Simulation summary

HSE06 hybrid DFT gives barium copper silicide (BaCu3Si) in P4/nmm a theoretical E_g of 0.00 eV.
r2SCAN meta-GGA predicts that the La-Pd-Ag compound La2Pd2Ag in Cmmm has a mean density of states in a window of roughly ±0.4 eV centred on E_F of 0.687 states/eV per atom.
HISS gives a free-standing 2D crystal of chromium thiochloride (bilayer, parallel stacking, Cl over Cr) (remark: doubtful) an electron affinity (EA) of 5.71 eV.
GGA-PBEsol gives rock-salt CdTe in Fm-3m (remark: doubtful: two programs disagree under PBEsol) an extinction coefficient at 589 nm of 0.982 and an extinction coefficient at 193 nm of 1.747.
GGA-PBEsol predicts that Cr2 Se2 Te2 Ti1 in Cm (superlattice with a 1 + 1 repeat) has an E_f of -0.49 eV/atom.
HSE06 hybrid DFT gives barium cadmium bismuth hydride (BaCdBiH) in P4/nmm a strong-absorption edge at α = 10 × 10⁴ cm⁻¹ of 1.927 eV, a reflectivity at 589 nm of 43.08 %, a n(589 nm) of 4.685, an extinction coefficient at 589 nm of 0.777, a n(193 nm) of 0.955 and an extinction coefficient at 193 nm of 1.743.
PET-MAD-S 1.6 (machine-learned potential) predicts that TiAg3 in Pmmn has a Debye temperature Θ_D from the average sound velocity of 258.1 K.
GGA-PBEsol predicts that the Au-Al-Zn compound AuAlZn in P4/mmm (superlattice with a 2 + 2 repeat) has an E_f of -0.28 eV/atom.
Experiment gives ZnSe (F-43m) a volume of 22.76 Å³/atom (diffraction). DFT-LDA predicts that zinc-blende ZnSe in F-43m has a V/N of 21.5 A^3/atom.
DD-RSH-CAM gives tetragonal scheelite bismuth vanadium tetraoxide a theoretical E_g of 3.98 eV.
WC gives In1 O1 P1 Zn1 in Pmc21 a mean density of states in a window of roughly ±0.4 eV centred on E_F of 0.104 states/eV per atom.
MS2 gives AgGa2S3Br in Cm (remark: doubtful: it includes the strain energy of another functional's geometry) an E_f of -0.63 eV/atom.